First-principles data

Cu(111) with one in four surface atoms substituted by Ag by RPBE (remark: the added element's arrangement is assumed) -> work function Φ 4.5 eV
RuAl in Pm-3m, (301) surface, unreconstructed, vicinal to Al-ended (100), second lowest-energy edge termination in PBEsol at midway chemical potentials, whose least coordinated atom is Al with 8 neighbours, with 0.5 fewer Al atoms per period than the crystal and its terraces would have by LDA on rescaled PBEsol geometries (remark: not checked against measurements) -> work function Φ 4.2 eV
Ir in Fm$\bar{3}$m, (557) surface, vicinal to (111), no surface reconstruction by RPBE on rescaled PBEsol geometries (remark: not checked against measurements) -> work function Φ 5.2 eV [measured: Ir (fcc, Fm-3m): work function = 5.27 eV]
Mo(110) with one in four surface atoms substituted by Mn by RPBE (remark: the added element's arrangement is assumed) -> work function Φ 4.3 eV
CoSi$_2$, (221) surface, fluorite structure, unreconstructed, vicinal to (111), terraces terminated by a complete Si-Co-Si trilayer, second most stable edge termination in PBEsol at mid-range chemical potentials, lowest-coordinated atom 4-fold Si, Si excess of 1 per period relative to bulk plus terraces by DFT-PBEsol (remark: not checked against measurements) -> work function Φ 5.2 eV
Rh(111) with one in four surface atoms substituted by Sb by r2SCAN+rVV10 (remark: the slab's magnetism may be an artefact; the added element's arrangement is assumed) -> work function Φ 4.8 eV
NiAl in Pm$\bar{3}$m, (301) surface, miscut from aluminum-terminated (100), not reconstructed, energetically preferred edge in PBEsol at the middle of the chemical potential range, most undercoordinated atom Al with 8 neighbors, 0.5 Al atoms per period short of the bulk-plus-terrace count by r2SCAN+rVV10 on rescaled PBEsol geometries (remark: not checked against measurements) -> work function Φ 4.3 eV [measured: NiAl (Pm-3m): work function = 4.8 eV (single crystal, (110) face)]
Ta in Im$\bar{3}$m, (750) surface, vicinal to (110), no surface reconstruction by LDA on rescaled PBEsol geometries (remark: not checked against measurements) -> work function Φ 4.6 eV [measured: Ta (Im-3m): work function = 4 eV (polycrystal, outgassed and annealed at high temperature in high vacuum)]
C(0.25 ML)/Co(0001) by RPBE (remark: the added element's arrangement is assumed) -> work function Φ 5.3 eV